Computed values

Calculations on AuBa2O4Y [P4/mmm, No. 123] with r²SCAN yield a volume of 20.0 Å³ per atom. Calculations on Cu2La2O5 [Pbam, No. 55] with r²SCAN yield a volume of 12.4 Å³ per atom. When it is measured, the volume is 12.44 Å³/atom (10 K, diffraction). With r2SCAN+rVV10, we obtain for ClFH6Si2 [Pc, No. 7] a volume of 14.1 Å³ per atom. With r²SCAN, we obtain for CCa2F2N2 [P-3m1, No. 164] a volume of 14.1 Å³ per atom.